First-principles data

[r2SCAN+U] Ba2NdFe3O9 [P-3c1] (remark: 4f moments left out): lead of parallel spins over the best other order = -14 meV per magnetic atom
[r2SCAN+D4] Ga2SiS2 [P-3m1]: mean linear thermal expansion at 300 K in the full quasi-harmonic approximation by r2SCAN = 8.5 10⁻⁶/K, share of the positive part of the expansion at 300 K that modes with a negative Grüneisen parameter cancel, by r2SCAN = 5 %, lowest thermal expansion in any direction at 300 K by r2SCAN = 6.4 10⁻⁶/K, highest thermal expansion in any direction at 300 K by r2SCAN = 11.0 10⁻⁶/K
[DFT (r2SCAN)] tetragonal ZnCo4Mg3Ge3Sb [P4/nmm, No. 129]: shear modulus = 52 GPa, Young's modulus = 131 GPa
[DFT (r2SCAN)] orthorhombic ordered Mg0.5Zn0.5As2 [F222, No. 22]: volume = 22.8 Å³ per atom
[r2SCAN+rVV10] tetragonal YBaSbS [P4/nmm, No. 129]: energy of formation = -1.88 eV per atom
[DFT (r2SCAN)] PtTiO4 [Cmmm]: shear modulus = 91 GPa, Young's modulus = 244 GPa
[DFT (r2SCAN)] monoclinic Sn7Mn2Cd7Ag16Te24S6I2 [Cm, No. 8]: largest atomic moment = 4.39 μB, magnetisation = 0.00 T, lead of parallel spins over the best other order = -1 meV per magnetic atom
[r2SCAN+rVV10] hexagonal MgS [P6_3/mmc, No. 194]: volume = 17.5 Å³ per atom [experimental value: MgS (Fm-3m): volume = 17.61 Å³/atom (diffraction)]
[an optimally tuned hybrid (PBE-based, with a spin-orbit correction)] orthorhombic AlLiCs2As2 [Ibam, No. 72]: calculated excess of the least direct gap over the band gap, by the optimally tuned hybrid = 0.04 eV
[DFT (r2SCAN)] Sm4Re3Al5 [C2221]: shear modulus = 55 GPa, Young's modulus = 141 GPa
[HSE06, as a correction to r2SCAN+rVV10] orthorhombic RhAcO3(001) surface [Pnma, No. 62] (remark: about 1.1 eV less on a face of like energy): ionisation energy by HSE06 = 5.29 eV, electron affinity by HSE06 at the most stable face = 3.37 eV
[DFT (r2SCAN)] Ni9Pd2B10 [C2/m], (001) surface: adsorption energy of H by r2SCAN = -0.27 eV, adsorption energy of S by r2SCAN = -1.31 eV, adsorption energy of H less that of S by r2SCAN = 1.04 eV
[DFT (r2SCAN)] Mg2SnSiP4 [I-4]: density = 2.90 g/cm³, energy above competing phases = 4 meV/atom, cohesive energy = 3.58 eV/atom
[DFT (r2SCAN)] orthorhombic GaPdLa2 [Imma, No. 74], species: H2 O2: energy given off on taking up H2 = 1.91 eV per molecule, mass that the first step takes up as H2 = 0.15 %, energy given off on taking up O2 = 11.87 eV per molecule, mass that the first step takes up as O2 = 1.8 %
[DFT-PBEsol] α-AlLiO2 [R-3m, No. 166]: density = 3.40 g/cm³, energy above competing phases = -94 meV/atom [experimental value: density = 3.41 g/cm³ (α)]
[DFT (r2SCAN)] orthorhombic Al4PtSr [Pmma, No. 51]: density = 5.40 g/cm³, energy above competing phases = 84 meV/atom, cohesive energy = 4.26 eV/atom, states at Fermi level = 0.25 per eV per atom